Simulation summary

At the DFT (PBE) level, TaNbAsP [Pmm2] (ε_biax = -1.5% in the (001) plane) (remark: doubtful) shows a density of states within about 0.2 eV of the Fermi level of 0.127 states/eV per atom. At the PBE+D3(BJ) level, AgP2TaSe6 [C2] shows a computed band gap of 0.00 eV. According to DFT (PBEsol), Be2RuPt [P4/mmm] (remark: without LO-TO splitting) has a highest zone-center phonon of 502 cm-1. At the r2SCAN meta-GGA level, NbMoCu6 [P-6m2] shows a formation energy of 0.27 eV/atom. At the RPBE level, Ni2GeSi [P21/m] (under 4 GPa pressure) shows a volume of 13.0 Å³/atom. At the HSE06@PBE level, MgCdZn2O4 [P3m1] (under 16 GPa pressure) shows a computed smallest direct gap of 2.126 eV. At the r2SCAN+rVV10 level, TaW2Mo [C2/m] (C2/m configuration, 67% heteroatomic pairs) (remark: doubtful: it includes the strain energy of another functional's geometry) shows a formation energy of -0.09 eV/atom. According to DFT (PBE), FeO [Fm-3m] (+4.5% uniaxial strain along [111]) has a density of states within about 0.2 eV of the Fermi level of 0.639 states/eV per atom, a mean Fermi velocity of 2.954 10⁵ m/s, a spin polarisation near the Fermi level of -98.20 %, a largest spin moment on one atom of 3.443 μB, an energy relative to the unstrained cell of 5.847 meV/atom and a uniaxial stress, positive in tension of 4.021 GPa. In the lab, FeO (Fm-3m) shows an ordered moment of 4.03 μB (for Fe, for the composition Fe₀.₉₉O, at 8 K, by neutron diffraction, on a powder). According to PET-OMat-S (machine-learned potential), WN [P63mc] has a formation energy of -0.17 eV/atom. Experimentally, WN (δ, WC-type, P-6m2) has a formation enthalpy of -24.5 kJ/mol (298 K). At the DFT (PBE) level, AlNbO4 [Cmmm] (ε_biax = +1.6% in the (010) plane) shows a longest distance from O to its first shell of neighbours of 2.004 Å and a strain normal to the (010) plane of -1.037 %. According to CHGNet 0.3.0 (machine-learned potential), W2MoO9 [P-3m1] has a volume of 14.4 Å³/atom. At the r2SCAN meta-GGA level, V2GeO5 [Cmc21] shows a magnetic moment of 0.00 μB/atom.